Calculated properties

## MgZnO2 in C2, +1.5% uniaxial strain along [010]
HSE06@PBE results
calculated E_g^dir: 3.659 eV
lab value: MgZnO2 (alloy, P63mc): band gap 4.5 eV (film)